First-principles data

Compound	Space group	expt.	Functional	Result
orthorhombic FeZnMg6O8	Cmmm	-	r2SCAN+U	maximum integrated spin magnetization within an atomic sphere 3.42 μB
KMnSb	P4/nmm	ordered moment = 4.1 μB (powder, for Mn, 11 K, neutron diffraction)	r2SCAN+rVV10	maximum integrated spin magnetization within an atomic sphere 4.25 μB
tetragonal AgTiHf2N	P4/mmm	-	DFT (r2SCAN)	maximum integrated spin magnetization within an atomic sphere 0.42 μB
monoclinic Zn2Co4La3	C2/m	-	DFT (r2SCAN)	maximum integrated spin magnetization within an atomic sphere 1.59 μB
tetragonal Ce4CmO10	I4/mmm	-	DFT (r2SCAN)	maximum integrated spin magnetization within an atomic sphere 5.80 μB
tetragonal CoLa2RaS5	I4/mcm	-	DFT (r2SCAN)	maximum integrated spin magnetization within an atomic sphere 2.28 μB
orthorhombic GdSb2	Cmce	-	r2SCAN+rVV10	maximum integrated spin magnetization within an atomic sphere 7.10 μB; energy of the lowest competing magnetic order relative to the lowest altermagnetic order -7.9 meV per magnetic atom
tetragonal IrGdSi3	I4mm	-	DFT (r2SCAN)	maximum integrated spin magnetization within an atomic sphere 7.04 μB